{"formula": "PdNiTl₂Cs₂Se₄", "sg": "No. 25", "case": "1 + 1 superlattice", "xc": "HSE06", "computed band gap [eV]": 1.1}
{"formula": "cubic ZrBaO₃", "sg": "No. 221", "xc": "HSE06", "computed band gap [eV]": 4.7, "measured": "band gap = 5.0 eV (perovskite, powder, optical spectroscopy)"}
{"formula": "SiS2", "case": "sheet, two layers, parallel, S over a deeper S", "xc": "HSE06+D3", "conduction band minimum below the vacuum level [eV]": 4.7}
{"formula": "β-CuRbC₂", "xc": "r2SCAN", "electron effective mass [m_e]": 0.48}
{"formula": "NiCoIr₂Sc₄", "sg": "No. 166", "case": "2 + 2 superlattice", "xc": "r2SCAN", "heat of formation [eV per atom]": -0.8}
{"formula": "Ca2Ir2In", "sg": "Immm", "xc": "r2SCAN", "electronic DOS in a window of about ±0.4 eV centered on the Fermi energy [states/eV per atom]": 0.464}
{"formula": "SnGeSe4", "sg": "P2221", "case": "2 + 2 superlattice", "xc": "MACE-MPA-0+D3(BJ) (machine-learned potential)", "heat of formation [eV per atom]": -0.3}
{"formula": "Rh2AlGa", "sg": "R-3m", "case": "2 + 2 superlattice", "xc": "r2SCAN", "heat of formation [eV per atom]": -0.9}
{"formula": "FeMnTa₈P₂", "sg": "No. 89", "case": "1 + 1 superlattice", "xc": "MACE-MPA-0 (machine-learned potential)", "isotropic shear modulus μ (Hill approximation) [GPa]": 97.86, "E_Hill [GPa]": 261.8, "frequency of the highest optical mode at Γ in the computed cell [cm^-1]": 276.1, "VRH Poisson's ratio": 0.338, "isotropic aggregate V_P [km/s]": 5.299, "transverse wave speed c_T in a polycrystalline solid [km/s]": 2.623}
{"formula": "Ba2CuAs", "sg": "Fm-3m", "xc": "r2SCAN", "heat of formation [eV per atom]": -0.7}
{"formula": "h-Al₂Ti", "xc": "MACE-MPA-0 (machine-learned potential)", "volume per atom [Å³ per atom]": 16, "measured": "volume = 16.09 Å³/atom (diffraction)"}
{"formula": "Zn₂Ru₂Y₄BC", "sg": "No. 123", "case": "1 + 1 superlattice", "xc": "r2SCAN", "electronic DOS in a window of about ±0.4 eV centered on the Fermi energy [states/eV per atom]": 0.444}
{"formula": "TaNbAl6", "sg": "P4/mmm", "case": "1 + 1 superlattice", "xc": "HSE06", "heat of formation [eV per atom]": -0.5}
{"formula": "Sn₂Au₅Cu₅", "sg": "No. 4", "case": "2 + 2 superlattice", "xc": "LDA", "electronic DOS in a window of about ±0.4 eV centered on the Fermi energy [states/eV per atom]": 0.287}
{"formula": "Cd3Zn3Se2Te4", "sg": "Pm", "xc": "PET-MAD-S 1.6 (machine-learned potential)", "heat of formation [eV per atom]": -0.6}
{"formula": "Y2PdPb", "sg": "P21/m", "xc": "PBEsol", "electronic DOS in a window of about ±0.4 eV centered on the Fermi energy [states/eV per atom]": 0.546}
{"formula": "Sn₂Ti₃Zr₃", "sg": "No. 187", "case": "1 + 1 superlattice", "xc": "SCAN", "volume per atom [Å³ per atom]": 20}
{"formula": "GaAl₂Mn", "sg": "No. 194", "xc": "PBEsol", "computed band gap [eV]": 0.0}
{"formula": "delafossite AlCuO₂", "sg": "No. 166", "xc": "PBEsol", "median ħω of optical transitions [eV]": 4.480}
{"formula": "Pd2AlGa", "sg": "P4/mmm", "case": "1 + 1 superlattice", "xc": "PET-OMat-S (machine-learned potential)", "heat of formation [eV per atom]": -0.7}
{"formula": "LiTlBr4", "sg": "C2/m", "xc": "rev-vdW-DF2", "D_calc [g/cc]": 5.189, "mean nearest-neighbour distance [Å]": 2.689, "lattice constant a [Å]": 13.95, "lattice constant b [Å]": 4.050, "unit-cell edge length c [Å]": 6.730, "conventional unit cell angle β [deg]": 116.7}
{"formula": "Mg4RhNiAuAg", "sg": "P3m1", "case": "3 + 3 superlattice", "xc": "r2SCAN", "heat of formation [eV per atom]": -0.4}
{"formula": "PtNiPd₂Si₂", "sg": "No. 25", "case": "3 + 3 superlattice", "xc": "PBEsol", "volume per atom [Å³ per atom]": 14}
{"formula": "NiPtAu2Ag4", "sg": "Pm", "case": "1 + 1 superlattice", "xc": "r2SCAN", "electronic DOS in a window of about ±0.4 eV centered on the Fermi energy [states/eV per atom]": 0.525}